Computed values

Task: estimate the DFT (PBE) result for tetragonal BaCu2PBr in I4mm, no. 107 ((001) biaxial strain, ε = +2%).
Answer: average volume per atom 25.7 Å3/atom

Task: estimate the DFT (PBE) result for rhombohedral CoCuAl2 in R3m, no. 160 ((10-10) biaxial strain, ε = +1%).
Answer: average volume per atom 13.6 Å3/atom

Q: What does PET-MAD-S 1.6 (machine-learned potential) give for rhombohedral YGaN2 in R-3m, no. 166?
A: The enthalpy of formation is -1.01 eV atom⁻¹.

Task: estimate the rSCAN result for orthorhombic PbCdTe2 in Pmn2_1, no. 31 (remark: doubtful: it includes the strain energy of another functional's geometry).
Answer: enthalpy of formation -0.43 eV atom⁻¹

Task: estimate the DFT (r2SCAN) result for cubic LaNbO3 in Pm-3m, no. 221.
Answer: ν_VRH 0.415

Task: estimate the PBE+D3(BJ) result for trigonal Al3PAs2 in P3m1, no. 156 ((0001) biaxial strain, ε = +1%).
Answer: average volume per atom 22.3 Å3/atom

Task: estimate the DFT (r2SCAN) result for luzonite-type Ga3AlAs4 (at 2 GPa) (remark: without LO-TO splitting).
Answer: ω_max(Γ) 372 1/cm

Task: estimate the DFT (PBE) result for orthorhombic Ba4SnZr5O15 in Cmmm, no. 65.
Answer: electron effective mass 0.89 m_0

Q: What does DFT (r2SCAN) give for hexagonal LaRu3Si2 in P6/mmm, no. 191 (at 4 GPa) (remark: doubtful: it relaxed to a cell whose proportions differ from the given one's by over 8%; without LO-TO splitting)?
A: The ω_max(Γ) is 460 1/cm.

Q: What does DFT (PBEsol) give for tetragonal SrCuZnGe2 in I-4m2, no. 119 ((001) biaxial strain, ε = -0.75%)?
A: The unit-cell edge length a is 4.184 Å, the length of lattice vector c is 10.52 Å, the density is 6.522 g/cc, the nearest-neighbor distance averaged over all atoms is 2.642 Å, the distance from copper to the closest atom in its first coordination shell is 2.498 Å and the longest Cu bond length in the first coordination shell is 2.498 Å.

Q: What does WC give for a sheet of GeBi2Te4?
A: The CBM depth below vacuum is 4.23 eV.

Task: estimate the DFT (PBEsol) result for rock-salt TiN in Fm-3m.
Answer: B_0 302 GPa
Experiment gives it a bulk modulus of 318 GPa (rock-salt).

Q: What does DFT (r2SCAN) give for trigonal GaIn3As2Sb2 in P3m1, no. 156?
A: The enthalpy of formation is -0.25 eV atom⁻¹.

Task: estimate the r2SCAN+rVV10 result for anhydrite (anhydrous calcium sulfate) in Cmcm, no. 63 (+1% biaxial (100) strain at constant perpendicular cell length).
Answer: calculated minimum direct energy gap 7.176 eV

Q: What does rev-vdW-DF2 give for BaPd2P2 in I4/mmm (started as I4/mmm)?
A: The average volume per atom is 19.3 Å3/atom.

Task: estimate the DFT (PBE) result for trigonal Hf2ZrBC2 in P3m1, no. 156 (ε_[0001] = +2%, uniaxial).
Answer: electronic density of states near the Fermi level (within about 0.2 eV) 0.233 states/eV per atom, strain energy E_s 4.531 meV per atom and uniaxial tensile stress (negative in compression) 5.495 GPa

Task: estimate the DFT (PBE) result for La2FeScO6 in R-3 (-1.5% uniaxial strain along [0001]) (remark: doubtful: the run may have ended in a false, metastable or unconverged electronic or spin state).
Answer: electronic density of states near the Fermi level (within about 0.2 eV) 0.537 states/eV per atom, spin polarisation near the Fermi level -100 %, largest atomic spin magnetic moment 0.925 Bohr magnetons, strain energy E_s 1.802 meV per atom and uniaxial tensile stress (negative in compression) -2.955 GPa

Q: What does DFT (PBE) give for sinoite (disilicon dinitride oxide) (ε_[100] = -2.4%, uniaxial)?
A: The calculated minimum direct energy gap is 5.340 eV.

Q: What does rVV10 give for monoclinic SnGe7SSe7 in Pm, no. 6 (ε_[001] = +1.5%, uniaxial)?
A: The longest Se bond length in the first coordination shell is 2.848 Å.

Task: estimate the PW91 result for a two-dimensional structure of tungsten(IV) sulfide.
Answer: calculated minimum direct energy gap 1.796 eV

Q: What does WC give for trigonal Fe3Mn6GeSi2 in P-3m1, no. 164 (-2.25% biaxial (0001) strain at constant perpendicular cell length)?
A: The electronic density of states near the Fermi level (within about 0.4 eV) is 0.883 states/eV per atom, the spin polarisation near the Fermi level is 14.38 % and the largest atomic spin magnetic moment is 1.991 Bohr magnetons.

Q: What does DFT (LDA) give for rhombohedral FePt2NiSi2 in R-3m, no. 166?
A: The enthalpy of formation is -0.26 eV atom⁻¹.

Task: estimate the PET-MAD-S 1.6+D3(BJ) (machine-learned potential) result for monoclinic ZrSSe in C2/m, no. 12.
Answer: enthalpy of formation -1.73 eV atom⁻¹

Q: What does DFT (PBEsol) give for a two-dimensional structure of platinum disulphide (at the lattice parameters of PtSe2)?
A: The nearest-neighbor distance averaged over all atoms is 2.415 Å, the vertical distance between the top and bottom atoms is 2.255 Å and the average distance from the S site to its 3 nearest neighbors is 2.415 Å.

Task: estimate the MACE-MPA-0 (machine-learned potential) result for tetragonal Li4WO4 in I4/m, no. 87 (remark: doubtful: it relaxed to a cell whose proportions differ from the given one's by over 8%).
Answer: lowest Γ-point phonon frequency excluding acoustic modes (imaginary reported as negative) 176.3 1/cm

Q: What does DFT (r2SCAN) give for cubic calcium difluoride (+1% biaxial (111) strain at constant perpendicular cell length)?
A: The lowest Γ-point phonon frequency excluding acoustic modes (imaginary reported as negative) is 244.4 1/cm and the direction-averaged optical dielectric constant is 2.179.
Measurements on unstrained CaF2 (Fm-3m) find an electronic permittivity of 2.05.

Task: estimate the DFT (PBEsol) result for AlGa3N2P2 in P3m1.
Answer: unit-cell edge length a 3.501 Å, length of lattice vector c 11.66 Å, density 4.375 g/cc, nearest-neighbor distance averaged over all atoms 2.049 Å, distance from gallium to the closest atom in its first coordination shell 1.949 Å and longest Ga bond length in the first coordination shell 2.352 Å

Task: estimate the DFT (PBE) result for cubic Rh3Ge in Pm-3m, no. 221 (remark: without LO-TO splitting).
Answer: ω_max(Γ) 222 1/cm

Q: What does HSE06@PBE give for cubic tungsten(VI) chloride in Im-3m, no. 229?
A: The calculated electronic band gap is 3.21 eV.

Task: estimate the DFT (PBE) result for tetragonal HfNi12Ga3 in P4/mmm, no. 123 ((001) biaxial strain, ε = +2%).
Answer: largest atomic spin magnetic moment 0.004 Bohr magnetons

Task: estimate the DFT (PBE) result for monoclinic Nb6C5 in C2/m.
Answer: average volume per atom 12.2 Å3/atom
Experiment gives Nb6C5 (C2/m) a volume of 12.00 Å³/atom (diffraction).

Q: What does DFT (PBEsol) give for tetragonal Pb2CdF6 in I4/mmm, no. 139?
A: The calculated electronic band gap is 3.18 eV.